First-principles data

ordered BiGa0.5In0.5S3 [P-6m2], under uniaxial strain of +3% in the [0001] direction | SevenNet-0 (machine-learned potential) | mean atomic volume: 25.5 A^3/atom
Sn2SiC [R3m], at 4 GPa | rVV10 | N(E) within ~0.2 eV of E_F: 0.407 states/eV per atom | mean magnitude of the group velocity on the Fermi surface: 6.981 10⁵ m/s
intermetallic CoCu [P63/mmc], +0.5% equibiaxial strain in (0001) | PBEsol | out-of-plane strain normal to (0001): -0.310 %
intermetallic TaMoRhCo [Pmmm], at 7.5 GPa | PBE | mean atomic volume: 14.1 A^3/atom
rock-salt NbC | optB86b-vdW | mean atomic volume: 11.2 A^3/atom; vs experiment: volume 11.16 Å³/atom (diffraction)
ordered In0.5Ga0.5Te [R3m] | WC (remark: doubtful: the gap is so narrow that the bands may be crossed or inverted) | calculated energy band gap: 0.02 eV
Rb2TeF6 [Fm-3m] | PBE | mean atomic volume: 21.7 A^3/atom
antifluorite Rb2S | PBEsol | static dielectric constant κ: 6.3
CuIO3 [P63] | PBEsol (remark: doubtful) | hole eff. mass (directional harmonic avg.): 1.779 m_e
VCrO2F2 [C2/c] | PBE+U | calculated E_CBM − E_VBM over the mesh k-points only (may exceed the true E_g, taken as 0 if below 0.1 eV): 0.95 eV
TiWO5 (titanium tungsten oxide) [C2], fixed HfWO5 cell | PBEsol | average electron effective mass: 1.50 m_e
GaAlPBi [P1] | MS2 (remark: doubtful: it includes the strain energy of another functional's geometry) | relative energy vs. Pmm2 ordering: 9.091 meV/atom